First-principles data

Rh2YSi2 (space group I4/mmm, #139), under an applied pressure of 2 GPa by r2SCAN -> cell volume per atom 16.1 A^3/atom
pyrite-type RuS2, in the unit cell of NiS2 by AM05 -> computed direct gap E_g,dir 0.693 eV [experiment: unstrained RuS2 (Pa-3): smallest direct gap 1.85 eV]
ZnPbS2 (space group P3m1, #156) by r2SCAN+rVV10 -> ρ 5.440 g/cm^3, mean nearest-neighbour distance 2.449 Å, length of lattice vector a 3.878 Å, lattice parameter c 7.890 Å, mean bond length between the Zn site and its 4 nearest neighbours 2.353 Å
rutile-type SiO2, under an applied pressure of 9 GPa by GW (G0W0 from PBE) -> computed band gap 8.34 eV [experiment: SiO2 (P42/mnm) at ambient pressure: optical gap 8.75 eV (single crystal, 290 K, optical absorption threshold)]